Formula, Space group, Case, Functional, Remark, Result, expt.
Ba2CaMgCd2Sb2As2, Cm, -, LDA, doubtful: it includes the strain energy of another functional's geometry, formation energy -0.85 eV/atom, -
C₂H₇N₃O₂, "P-1, no. 2", under an applied pressure of 1 GPa, MS1, -, electron effective mass 3.18 m_e, -
PbB₂Te₄, "I422, no. 97", -, TASK, -, hole mass (harmonic mean over directions) 0.352 m_e, -
Cu₃AsTe₄, "I-42m, no. 121", with the lattice vectors of Cu₃SbTe₄, r2SCAN, -, mean distance to the nearest neighbour 2.606 Å; mean distance from the As site to its 4 nearest neighbours 2.737 Å, -
lead tin cadmium telluride Pb₃Sn₂CdTe₆, "C2/m, no. 12", under an applied pressure of 0.5 GPa, r2SCAN, -, volume 32.5 Å³/atom, -
ordered MgAs₀.₅P₃.₅, "P1, no. 1", -3% [001] uniaxial strain, B3LYP, -, calculated band gap 1.55 eV, -
PdNi₄Cu₄In₃ intermetallic, "P3m1, no. 156", under an applied pressure of 3 GPa, HISS, -, calculated band gap 0.00 eV, -
Fe₂CrCSn, "P4/mmm, no. 123", "+2% biaxial strain parallel to (001), zero out-of-plane strain", PBEsol, -, magnetic moment 0.77 μB/atom, -
VPtS2Se2, Pm, on the lattice of TaPtS2Se2, OFR2, doubtful: the gap is so narrow that the bands may be crossed or inverted, calculated band gap 0.12 eV, -
SrAgGe3, I4mm, -, PET-OMAD-S (machine-learned potential), -, shear modulus (Hill average) 20.82 GPa; Young's modulus (Hill average) 56.27 GPa; elastic constant C11 82.04 GPa; elastic constant C12 58.41 GPa; elastic constant C13 48.89 GPa; elastic constant C33 90.94 GPa, -
NdRh3B, Pm-3m, -, PBEsol, -, volume 14.6 Å³/atom, volume 14.92 Å³/atom (diffraction)
lanthanum copper zirconium sulfide La₃CuZrS₇, "P6₃, no. 173", "+2.4% biaxial strain parallel to (10-10), zero out-of-plane strain", HSE06, -, calculated band gap 2.90 eV, -
andalusite (Al₂SiO₅), -, under an applied pressure of 8 GPa, GW (G0W0@HSE06), -, onset of strong absorption (10 per μm) 10.18 eV; reflectance at 589 nm 4.549 %; refractive index at 589 nm 1.542; extinction coefficient at 589 nm 0.000; refractive index at 193 nm 1.617; extinction coefficient at 193 nm 0.000, "Al2SiO5 (andalusite, Pnnm) at ambient pressure: refractive index 1.64 (at 589 nm, single value)"
ZrIr₂Au intermetallic, "P4/mmm, no. 123", +1% [001] uniaxial strain, r2SCAN, -, volume 16.3 Å³/atom, -
MnFe5Co6, Cmmm, -, SevenNet-0 (machine-learned potential), doubtful: it relaxed to a cell whose proportions differ from the given one's by over 8%, bulk modulus 112 GPa, -
CsRbNaYCl₆, "F-43m, no. 216", "-2.4% biaxial strain parallel to (001), zero out-of-plane strain", MACE-MPA-0 (machine-learned potential), -, "energy relative to the unstrained cell 6.128 meV/atom; mean in-plane stress, positive in tension -1.378 GPa", -
Mg₂HfGeO₆, "R3, no. 146", +1.2% [0001] uniaxial strain, PBEsol, -, "hole mass (harmonic mean over directions) 1.594 m_e; energy relative to the unstrained cell 0.850 meV/atom; uniaxial stress, positive in tension 2.462 GPa", -
TaSn₃S₂Se₆, "P2/m, no. 10", -, rev-vdW-DF2+SOC, -, density of states within about 0.4 eV of the Fermi level 0.257 states/eV per atom, -
C₁₃H₆F₃I₂N, "P2₁2₁2₁, no. 19", under an applied pressure of 4 GPa, LDA, -, electron effective mass 3.00 m_e, -
SrTi3O7, P21/m, -, GW (G0W0@HSE06), -, calculated band gap 4.73 eV, -
rubidium tantalum chloride RbTaCl₆, "R-3m, no. 166", -, LMBJ, -, hole mass (harmonic mean over directions) 3.123 m_e, -
Mg₂Sc₂Co intermetallic, "I4/mmm, no. 139", -, PBEsol, "doubtful: the k-mesh, or the interpolation on it, may be too coarse", magnetic moment 0.11 μB/atom, -
palmierite-type Ba₃Nb₂O₈, -, biaxially strained by -1% in the (0001) plane, HSE06, -, calculated smallest direct gap 6.285 eV, -
lanthanum nickel germanide LaNi₂Ge, "Cmcm, no. 63", biaxially strained by -1.6% in the (001) plane, HSE06, -, calculated band gap 0.00 eV, -